- ThRb2B6O12 (R-3): r²SCAN+rVV10 calculated least direct gap 5.82 eV
- CaPo (calcium polonide) (Fm-3m): HSE06 calculated least direct gap 2.48 eV
- In(OH)3 (Cc): HSE06 calculated least direct gap 4.68 eV [expt.: In(OH)3 (Im-3): band gap = 5.15 eV]
- Ba2ScSbO6 (Fm-3m): HSE06 calculated least direct gap 5.40 eV [expt.: band gap = 4.2 eV (powder, diffuse reflectance)]